Calculated properties

Formula  Space group  System  Method  Remark  Result  observed
Al2Ta4CN  P-3m1, no. 164  -  r2SCAN+SOC  doubtful: it includes the strain energy of another functional's geometry  heat of formation -0.68 eV atom⁻¹  -
AgYS2  P3m1, no. 156  -  PET-OMat-S (machine-learned potential)  -  G_VRH 16.16 GPa; Hill-averaged Young's modulus 44.51 GPa; stiffness matrix element C11 102.7 GPa; stiffness matrix element C12 41.43 GPa; stiffness matrix element C13 42.12 GPa; stiffness matrix element C33 86.82 GPa  -
Pt4Fe  I4/m, no. 87  -  HSE06 hybrid DFT  -  heat of formation -0.31 eV atom⁻¹  -
In2AlPSb2  Cm  Si substituting for Al (next to 2 P and 2 Sb), 1 in 6  r2SCAN+SOC  doubtful: it includes the strain energy of another functional's geometry  substitutional energy 1.80 eV  -
VTa3 (110)  Fm-3m, no. 225  t_film = 4.5 Å  GGA-PBEsol  -  workfunction 4.64 eV  -
AuRhNb6  Pm-3, no. 200  Zr_Nb, 1 in every 24 substituted  r2SCAN+SOC  doubtful: it includes the strain energy of another functional's geometry  substitutional energy -0.22 eV  -
Hf2ZrSeTe5  P3m1  Bi substituting for Hf (next to 6 Te), 1 in 8  optB88-vdW  doubtful: it includes the strain energy of another functional's geometry  substitutional energy 3.30 eV  -
GeBi4S7  Cm, no. 8  S_i^0, 36-atom host supercell, chemical potentials taken from the elemental phases  rVV10  -  E_form 0.84 eV  -
MnRbAs  P4/nmm, no. 129  v_As^0, cell size N_atoms = 24  GGA-PBEsol  doubtful: this method may have relaxed the cell to another structure than the given one  density of electronic states g(E) within roughly 0.4 eV on either side of the Fermi level 0.469 states/eV per atom; spin polarization near EF -1.61 %; total spin magnetic moment of the cell 0.545 μ_B; highest spin magnetic moment among all atomic sites 3.642 μ_B  -
TiLu2MgO6 (11-20)  R-3, no. 148  t_film = 8.1 Å  r2SCAN meta-GGA  -  specific surface energy 1.23 J m⁻²  -
monoclinic ZnAs2  -  -  optB88-vdW  -  calculated E_gap 0.23 eV  band gap 1.05 eV (monoclinic, exciton optical spectroscopy)
Co4Fe2SiGe3  Pmm2, no. 25  -  OFR2  doubtful: it includes the strain energy of another functional's geometry  heat of formation -0.22 eV atom⁻¹  -
SnMg3Se4 (100)  I-42m, no. 121  t_film = 12.3 Å  GGA-PBEsol  -  specific surface energy 0.73 J m⁻²  -
Ni6Pt2CoFe3  Pm, no. 6  -  EAM (force field)  -  bulk elastic modulus 181 GPa  -
Ga3InBa2Ge4  P-4m2, no. 115  In_Ge^0 (site 3 of 3), 30-atom host supercell, chemical potentials taken from the elemental phases  PET-MAD-S 1.6 (machine-learned potential)  -  E_form -0.31 eV  -
Sn2Sc3Zr3  Fmmm, no. 69  -  BLYP  -  heat of formation -0.29 eV atom⁻¹  -
ZnCd5S4Se2  Pmm2, no. 25  -  PET-OMat-S (machine-learned potential)  -  average volume per atom 26.3 Å^3/atom  -
delta′-SrSiO3  -  In_Si (site 1 of 2), 1 in every 8 substituted  HSE06 hybrid DFT  -  calculated maximum gap around the Fermi energy 3.519 eV; calculated ε(lowest unoccupied) − ε(highest occupied) 1.956 eV; total spin magnetic moment of the cell 1 μ_B; highest spin magnetic moment among all atomic sites 0.850 μ_B  -
Mn3TaTi2 (110)  P4/mmm, no. 123  t_film = 6.3 Å  WC  doubtful  density of electronic states g(E) within roughly 0.2 eV on either side of the Fermi level 1.091 states/eV per atom; spin polarization near EF -43.61 %; highest spin magnetic moment among all atomic sites 2.393 μ_B  -
MgBaGe (110)  P213, no. 198  t_film = 15.3 Å  DFT-LDA  -  conduction band minimum below the vacuum level 2.58 eV  -
Hf2CN  P4/nmm  (100) surface, 6.4 Å film  GGA-PBEsol  -  workfunction 3.38 eV  -
Ni2Cu3Al5  Cm  -  r2SCAN meta-GGA  -  mean nearest-neighbour (NN) distance of aluminum for a coordination number of 10 2.629 angstrom  -
Zn4CdMg3S8  Cm, no. 8  -  EV93  -  calculated maximum gap around the Fermi energy 2.896 eV; calculated ε(lowest unoccupied) − ε(highest occupied) 2.896 eV  -
BiCdRbCl6  P312, no. 149  -  DFT-LDA  -  harmonic average of the effective mass of holes over crystal directions 3.421 m0  -
CeCs2I6 (111)  Fm-3m, no. 225  t_film = 6.8 Å  HSEsol  -  calculated E_gap 2.00 eV  -
monazite-type CaSO4  -  Te_S, 1 in every 4 substituted  HSE06 hybrid DFT  -  calculated maximum gap around the Fermi energy 5.050 eV; calculated ε(lowest unoccupied) − ε(highest occupied) 5.050 eV  -
PdIrHf2 (010)  Cmcm, no. 63  t_film = 9.6 Å  r2SCAN+SOC  -  density of electronic states g(E) within roughly 0.2 eV on either side of the Fermi level 0.795 states/eV per atom  -
AlFe2 (110)  I4/mmm, no. 139  t_film = 10.1 Å  HSE06 hybrid DFT  -  calculated E_gap 0.00 eV  -
alpha-Bi8K2Se13  -  -  LC-ωPBE  -  calculated maximum gap around the Fermi energy 5.354 eV; calculated ε(lowest unoccupied) − ε(highest occupied) 5.354 eV  Bi8K2Se13 (β, P21/m): optical gap 0.54 eV (approximate value, optical)
Al3Fe4Mn  P4/mmm, no. 123  -  r2SCAN meta-GGA  doubtful: it relaxed to a cell whose proportions differ from the given one's by over 8%  density of electronic states g(E) within roughly 0.2 eV on either side of the Fermi level 0.683 states/eV per atom; spin polarization near EF -39.00 %; highest spin magnetic moment among all atomic sites 3.128 μ_B  -
Pt6Pd2Rh  Immm, no. 71  -  HSE06 hybrid DFT  -  calculated E_gap 0.00 eV  -
Cu9Ag2AlNi3  Cm, no. 8  -  DFT-LDA  -  net magnetization 0.00 μ_B/atom  -